According to LDA, CdSnTe₂ (P6̄m2, no. 187) has a density of states within about 0.2 eV of the Fermi energy of 0.260 states/eV per atom. According to PBE, Fe₂PtPdNi₈ (P2/m, no. 10) has a computed VBM–CBM gap of 0.0 eV. According to PBE+U, BaScV₂O₆ (P1̄, no. 2) has a largest single-site spin moment (m_max) of 1.850 μ_B. According to bond-order (force field), wurtzite CdTe (P63mc) (started as wurtzite) has an atomic volume of 34 A^3/atom. Measurements on CdTe (F-43m) find a volume of 34.01 Å³/atom (diffraction). According to PBE+U, BaVI₆O₁₈ (P1, no. 1) has an a of 7.556 Å, a unit-cell parameter b of 7.660 Å and a c-axis lattice parameter of 7.672 Å. At the PET-OMat-S (machine-learned potential) level, ScPdZn (Cmcm, no. 63) shows an atomic volume of 17 A^3/atom. According to optB88-vdW, W2N (P-31m) (+2% biaxial strain in the (0001) plane) has an atomic volume of 13 A^3/atom. According to TPSS, Cd₄SnS₃Te₂ (I4mm, no. 107) has a density of states within about 0.2 eV of the Fermi energy of 0.168 states/eV per atom. According to HSE06@PBE, ordered In₀.₂₅Al₀.₇₅BN₂ (Pmm2, no. 25) has a computed VBM–CBM gap of 1.7 eV. At the PBE level, NbTi₃O₈ (P2/m, no. 10) (remark: doubtful) shows a density of states within about 0.4 eV of the Fermi energy of 0.324 states/eV per atom. According to HSE06@PBE, chalcopyrite magnesium silicon phosphide (ε = +1.6% along [001], all other strain components zero) has a computed smallest direct gap of 2.034 eV. Experiment gives unstrained MgSiP2 (chalcopyrite, I-42d) a band gap of 2.03 eV (298 K, pseudodirect, E perpendicular to c, photoconductivity). At the LDA level, GaYSb₂ (P3m1, no. 156) shows an atomic volume of 33 A^3/atom. According to PBE, CoRu₃Si₈ (Cmmm, no. 65) has a density of states within about 0.4 eV of the Fermi energy of 0.441 states/eV per atom. According to r2SCAN, an isolated sheet of TaWMoS₆ has a work function of 5.9 eV. At the PBE level, CdGeNAs (P3m1, no. 156) shows a calculated density of 5.629 g/cm3, an average nearest-neighbor distance ⟨dNN⟩ of 2.111 Å, an a of 3.810 Å, a c-axis lattice parameter of 6.429 Å and an As-site bond length averaged over the 4 nearest neighbours of 2.560 Å. At the rigid-ion Morse (force field) level, TiSi2O6 (C2) (-0.8% biaxial strain in the (001) plane) shows a total energy per atom referenced to zero strain of 0.392 meV/atom and an average in-plane stress (tensile positive) of -0.549 GPa. At the SevenNet-l3i5 (machine-learned potential) level, YCd₄AsO₄ (P4/mmm, no. 123) shows a C44 of 21.27 GPa, a Poisson's ratio from the Hill-averaged bulk and shear moduli of 0.342, a longitudinal sound velocity vl (polycrystalline) of 4.287 km/s, an aggregate shear-wave velocity VS of 2.101 km/s and a Debye temperature from elastic constants of 271.6 K. According to PBE, TiCoGa₅ (P4/mmm, no. 123) (under 12 GPa pressure) has an atomic volume of 14 A^3/atom. According to GFN1-xTB (tight binding), In₆P₅Sb (Cm, no. 8) (ε = +1% along [100], all other strain components zero) has a total energy per atom referenced to zero strain of 0.741 meV/atom and a uniaxial stress (tension positive) of 0.857 GPa. At the WC level, Tl₄AgInH₈ (Cmmm, no. 65) shows an atomic volume of 17 A^3/atom. At the WC level, ordered NiMo₀.₅W₀.₅Si₄ (C222, no. 21) (remark: doubtful: it includes the strain energy of another functional's geometry) shows a ΔHf of -0.1 eV atom⁻¹. According to PBEsol, wurtzite AlP (P63mc) (remark: without LO-TO splitting) has a top zone-centre optical mode of 433 1/cm. At the r2SCAN level, Al₂NbSbO₈ (Cm, no. 8) shows a static εr of 12. At the PBEsol level, Pd₆GeSi₅ (Pmm2, no. 25) (in the unit cell of Ni₆GeSi₅) shows an average nearest-neighbor distance ⟨dNN⟩ of 2.311 Å and a Pd-site bond length averaged over the 10 nearest neighbours of 2.498 Å.